First-principles data

Q: What does HSE06 give for Bi2SrO6 (#162) (+1.5% biaxial strain in the (10-10) plane)?
A: The average volume per atom is 16.2 Å³/atom.
As measured, unstrained Bi2SrO6 (P-31m) has a volume of 15.77 Å³/atom (diffraction).

Task: estimate the PET-MAD-S 1.6 (machine-learned potential) result for SnRbSe2F (#11).
Answer: average volume per atom 26.6 Å³/atom

Q: What does OFR2 give for Sr4La (#166)?
A: The average volume per atom is 48.8 Å³/atom.

Task: estimate the r2SCAN+D3(BJ)-ATM result for Al6Si5 (R-3c).
Answer: average volume per atom 19.0 Å³/atom

Task: estimate the PBEsol+SOC result for HfMgSe3 (#148).
Answer: average volume per atom 23.4 Å³/atom

Q: What does r2SCAN+D3(BJ)-ATM+SOC give for InCuPdHf (#216) (+4.5% biaxial strain in the (110) plane)?
A: The average volume per atom is 17.4 Å³/atom.

Task: estimate the BLYP result for SnZn2SiN4 (#82).
Answer: average volume per atom 12.7 Å³/atom

Task: estimate the SevenNet-0 (machine-learned potential) result for LuC3O6H3 (#160).
Answer: average volume per atom 9.3 Å³/atom

Q: What does LDA give for AlBN2 (#6) (+0.75% biaxial strain in the (100) plane)?
A: The average volume per atom is 9.3 Å³/atom.

Task: estimate the optB88-vdW result for IrPdGe (#186).
Answer: average volume per atom 15.8 Å³/atom

Task: estimate the r²SCAN result for C15 Cr2Nb (#227).
Answer: average volume per atom 13.7 Å³/atom
Experiment gives it a volume of 14.13 Å³/atom (diffraction).

Q: What does AM05 give for ordered Ta0.5Nb0.5N (#38)?
A: The average volume per atom is 10.5 Å³/atom.

Task: estimate the rev-vdW-DF2 result for SnZrHfTe6 (#156).
Answer: average volume per atom 32.0 Å³/atom

Q: What does HSE06 give for PbGe (#156)?
A: The average volume per atom is 31.7 Å³/atom.

Task: estimate the rVV10 result for Ga2Ag2STe3 (#156).
Answer: average volume per atom 28.5 Å³/atom

Q: What does LAK give for Ta2Ru3VN6 (P-6m2)?
A: The average volume per atom is 10.8 Å³/atom.

Task: estimate the PBEsol result for AlGa2InN2P2 (#6).
Answer: average volume per atom 16.3 Å³/atom

Q: What does HSEsol give for Cd2Mg2STe3 (#8) (at 1 GPa)?
A: The average volume per atom is 30.0 Å³/atom.

Q: What does HSE06+D3 give for H5NBr2 (#44) (at 4 GPa)?
A: The average volume per atom is 13.3 Å³/atom.

Task: estimate the LAK result for HfSnO3 (#160).
Answer: average volume per atom 14.6 Å³/atom

Task: estimate the MACE-MPA-0 (machine-learned potential) result for YZrPtPd (F-43m).
Answer: average volume per atom 20.1 Å³/atom

Task: estimate the HSE06 result for Sr2Ca4TeSe5 (C2).
Answer: average volume per atom 28.8 Å³/atom

Q: What does vdW-DF-cx give for KPN2 (Fd-3m)?
A: The average volume per atom is 13.3 Å³/atom.

Task: estimate the optB86b-vdW result for PbCs2Cl6 (#164).
Answer: average volume per atom 30.9 Å³/atom
When PbCs2Cl6 (Fm-3m) is measured, the volume is 31.39 Å³/atom (diffraction).